Within HSE06 hybrid DFT, Mg2Pb2SnS5 in #160 (+1.2% uniaxial strain along [0001]) is found to have a theoretical E_gap of 0.7 eV.
Within DSH, zincblende beryllium selenide in #216 (+2.25% shear strain between [001] and [110]) is found to have a theoretical E_gap of 3.9 eV. As measured, unstrained BeSe (F-43m) has a band gap of 4.2 eV.
Within evGW0@r2SCAN, Bi3AsSe6 in #160 is found to have a theoretical E_gap of 0.4 eV.
Within HSE12s, Ba2ZnO3 in #71 is found to have a theoretical E_gap of 2.3 eV.
fluorite-type cobalt disilicide in #225 (+1% biaxial strain in the (001) plane) was studied in DFT (PBEsol), where its theoretical E_gap equals 0.0 eV.
calcium fluoroberyllate (CaBeF4) in #88 (+1.8% shear strain between [110] and [001]) was studied in HSE06 hybrid DFT, where its theoretical E_gap equals 10.3 eV.
Within LAK, InAl4P4N in #160 is found to have a theoretical E_gap of 0.5 eV.
Within evGW@r2SCAN, NaAgF2 in P21/m is found to have a theoretical E_gap of 4.2 eV.
rocksalt aluminum arsenide in #225 was studied in HSE06 hybrid DFT, where its theoretical E_gap equals 0.0 eV. As measured, AlAs (F-43m) has a band gap of 2.17 eV (298 K).
In2VAsO8 in #38 was studied in r2SCAN meta-GGA, where its theoretical E_gap equals 3.0 eV.
Within vdW-DF3-opt1, Pb3Sn2S2Se3 in #160 is found to have a theoretical E_gap of 0.0 eV.
Within HSE06 hybrid DFT, glaserite-type K3NaMo2O8 in #164 is found to have a theoretical E_gap of 6.1 eV.
Within M05-2X, Cd2Zn2SSe3 in #156 is found to have a theoretical E_gap of 4.3 eV.
Within HSE06 hybrid DFT, W3GeSi2 in #123 is found to have a theoretical E_gap of 0.0 eV.
MgSc2Se2Te2 in #1 (on the lattice of MgGa2Se2Te2) was studied in DD-RSH-CAM, where its theoretical E_gap equals 2.4 eV.
Within r2SCAN meta-GGA, Li2ZrO3 in Cmmm is found to have a theoretical E_gap of 4.1 eV. When Li2ZrO3 (C2/c) is measured, the smallest direct gap is 5.5 eV (powder, UV-vis diffuse reflectance).
calcium pyroniobate (Ca2Nb2O7) in #36 was studied in HISS, where its theoretical E_gap equals 5.2 eV. As measured, Ca2Nb2O7 (phase not stated) has a band gap of 4.3 eV (powder).
Within BLYP, RhAg4 in I4/m (+2.4% uniaxial strain along [001]) is found to have a theoretical E_gap of 0.0 eV.
Within HSE12s+SOC, Sc3NiGa2Al3 in #189 is found to have a theoretical E_gap of 0.0 eV.
Within HSE06 hybrid DFT, GaAl3N4 in P3m1 (at 5 GPa) is found to have a theoretical E_gap of 4.9 eV. Experiment gives Al0.75Ga0.25N (alloy, wurtzite, P63mc) a band gap of 5.25 eV (film, 300 K, deep-UV photoluminescence).
Within GLLB-SC, AlN in Fm-3m (-1.5% biaxial strain in the (111) plane, other dimensions held) is found to have a theoretical E_gap of 7.9 eV. Experiment gives unstrained AlN (wurtzite, P63mc) a band gap of 6.2 eV (300 K, direct).
Within GW (G₀W₀@r2SCAN), ZrAuIn in #216 is found to have a theoretical E_gap of 0.7 eV.
Within WC, YAgTe2 in P-421m is found to have a theoretical E_gap of 0.8 eV.
ScNi5 in #216 (-0.8% biaxial strain in the (111) plane) was studied in HSE06 hybrid DFT, where its theoretical E_gap equals 0.0 eV.